Calculated properties

When ZnO (zinc oxide) ([11-20] axis strained uniaxially by +1.5%) is calculated with PBE+D3, the strain-induced change in total energy is 1.030 meV per atom and the uniaxial stress σ (positive in tension) is 1.712 GPa.
When cubic Ba2TiSnO6 (Fm-3m) is calculated with DFT (PBE) (remark: without LO-TO splitting), the highest optical phonon frequency at Γ is 715 cm⁻¹.
When rhombohedral TlGaP2 (R3m) is calculated with MACE-MPA-0 (machine-learned potential), the C44 is 20.54 GPa, the Poisson's ratio (Voigt–Reuss–Hill average) is 0.336, the longitudinal sound velocity vl (polycrystalline) is 4.120 km/s, the isotropic aggregate VS is 2.048 km/s and the Debye temperature from elastic constants is 236.7 K.
We ran DFT (PBEsol) on Ca3WO6 (R-3) (at 4 GPa) and found that its mean atomic volume is 13.3 A^3/atom. Experimentally, Ca3WO6 (P21/c) at ambient pressure has a volume of 12.91 Å³/atom (diffraction).